Computed values

| compound | symmetry | case | theory | remark | top zone-centre optical mode [cm^-1] | expt. |
|---|---|---|---|---|---|---|
| FeLiCl4 | I-4 | - | r2SCAN | without LO-TO splitting | 371 | - |
| InAgLaSr | F-43m | - | PBEsol | without LO-TO splitting | 124 | - |
| vanadium(II) sulfide (VS) | P-6m2 | - | PET-OMAD-S (machine-learned potential) | without LO-TO splitting | 409 | - |
| CuPt2B | P-3m1 | - | HSE06 | without LO-TO splitting | 508 | - |
| CuPdHfGe2 | I-4m2 | - | PBEsol | without LO-TO splitting | 322 | - |
| GaNi4Ge3 | Im-3m | - | PBEsol | without LO-TO splitting | 222 | - |
| HgCu2SiSSe3 | Cm | - | PBEsol | without LO-TO splitting | 454 | - |
| AuAg4 | I4/m | at 2.5 GPa | EAM (force field) | without LO-TO splitting | 171 | - |
| chalcostibite copper antimony disulphide | - | -2.4% biaxial strain in (001), no Poisson relaxation | PBEsol | without LO-TO splitting | 368 | CuSbS2 (orthorhombic chalcostibite, Pnma): highest zone-centre phonon 332 cm⁻¹ (film, Raman spectroscopy) |
| Zr4N3 | I4/mmm | - | PBEsol | without LO-TO splitting | 573 | - |
| RhSrGe3 | I4mm | pressure: 10 GPa | SevenNet-0 (machine-learned potential) | without LO-TO splitting | 253 | - |
| Sn4Se5Te3 | P3m1 | - | r²SCAN+rVV10 | without LO-TO splitting | 197 | - |
| Ti3TaAl4 | C2/m | - | PET-OMAD-S (machine-learned potential) | without LO-TO splitting | 333 | - |
| Cu3Au-type Cu3Pd | - | - | PET-MAD-S 1.6 (machine-learned potential) | without LO-TO splitting | 237 | - |
| ZrTiCu | I4mm | - | r2SCAN | without LO-TO splitting | 263 | - |
| CuF3 | P6322 | -2% biaxial strain in the (10-10) plane | r2SCAN | without LO-TO splitting | 551 | - |
| WTi | P4/nmm | - | r2SCAN | without LO-TO splitting | 272 | - |
| Ta4Cr3 | P6/mmm | +1.2% uniaxial strain along [0001] | r2SCAN | without LO-TO splitting | 306 | - |
| Sb4S3SeTe2 | R3m | - | PET-MAD-S 1.6+D3(BJ) (machine-learned potential) | without LO-TO splitting | 264 | - |
| PtRuZrSc | F-43m | under biaxial strain of +2% in the (001) plane | r2SCAN | without LO-TO splitting | 267 | - |
| MgBa2SeO6 | Fm-3m | - | AM05 | without LO-TO splitting | 667 | - |
| Be3Cd3S2Se4 | P3m1 | - | PBEsol | without LO-TO splitting | 594 | - |
| LiYTe2 | P4/mmm | - | PET-OMat-S (machine-learned potential) | without LO-TO splitting | 212 | - |
| Mg2TaIn | P4/mmm | - | HSE06 | without LO-TO splitting | 303 | - |
| HgCa2Si | Fm-3m | - | MACE-MPA-0 (machine-learned potential) | without LO-TO splitting | 179 | - |
| Cu3AuLi2 | P4/mmm | - | PBEsol | without LO-TO splitting | 445 | - |
| CdNi6Ta | P4/mmm | in the unit cell of TaNi6In | PBEsol | without LO-TO splitting | 257 | - |
| Sr3Na3AsSb2 | P-62m | - | PBEsol | without LO-TO splitting | 206 | - |
| In5As2Sb3 | R-3m | - | r2SCAN | without LO-TO splitting | 129 | - |
| La2Cd | Cmcm | - | HSE06 | without LO-TO splitting | 107 | - |
| Pb2GeSe2Te | P3m1 | - | LDA | without LO-TO splitting | 170 | - |
| rhombohedral boron monosulfide | - | - | r²SCAN+rVV10 | without LO-TO splitting | 1047 | highest zone-centre phonon 1047 cm⁻¹ (rhombohedral, gamma-GaS type, powder, 300 K, Raman spectroscopy) |